{"compound": "Fe2CoGe", "space_group": "P4/mmm", "method": "RPA@PBEsol", "remark": "doubtful: it includes the strain energy of another functional's geometry", "energy of mixing from Fe3Ge and Co3Ge in the Pm-3m structure [meV/atom]": -31.25}
{"compound": "HfZr3Ge4", "space_group": "Cm", "method": "PET-OMAD-S (machine-learned potential)", "bulk modulus [GPa]": 124}
{"compound": "HfNbC", "space_group": "Fmmm, No. 69", "method": "DFT (r2SCAN)", "volume [Å³/atom]": 14}
{"compound": "ScPdP", "space_group": "F-43m, No. 216", "method": "WC", "volume [Å³/atom]": 17}
{"compound": "Hf5GeN8", "space_group": "R-3m, No. 166", "method": "DFT (r2SCAN)", "mean electron effective mass [m_e]": 0.29}
{"compound": "WVC2", "space_group": "P-6, No. 174", "method": "DFT (r2SCAN)", "calculated band gap [eV]": 0.0}
{"compound": "BeO", "space_group": "P42/mnm", "method": "DFT (LDA)", "volume [Å³/atom]": 7, "measured": "volume = 6.97 Å³/atom (diffraction)"}
{"compound": "LaInF6", "space_group": "Fm-3m, No. 225", "method": "SevenNet-l3i5 (machine-learned potential)", "bulk modulus [GPa]": 66}
{"compound": "Cu2TlAlSe2S2", "space_group": "P1, No. 1", "method": "DFT-PBEsol", "transverse speed of sound in a polycrystal [km/s]": 2.117, "elastic Debye temperature [K]": 254.9}
{"compound": "K2Na2SSe", "space_group": "P4mm, No. 99", "method": "AM05", "volume [Å³/atom]": 28}
{"compound": "Mg3Nb2O8", "space_group": "C2/m, No. 12", "system": "-1.5% [001] uniaxial strain", "method": "DFT (LDA)", "volume [Å³/atom]": 11}
{"compound": "ZrTiCu2Si4", "space_group": "P4mm, No. 99", "method": "hybrid DFT (HSE06)", "formation energy [eV/atom]": -0.5}
{"compound": "RbSnSe2F", "space_group": "P21/m", "method": "PET-MAD-S 1.6 (machine-learned potential)", "volume [Å³/atom]": 27}
{"compound": "ZnIn2ZrN4", "space_group": "I-4, No. 82", "method": "hybrid DFT (HSE06)", "calculated band gap [eV]": 2.4}
{"compound": "AgCu", "space_group": "Pmma", "method": "DFT-PBEsol", "bulk modulus [GPa]": 138}
{"compound": "AgZn2InS4", "space_group": "I-42m, No. 121", "method": "HSE12s", "calculated smallest direct gap [eV]": 2.338}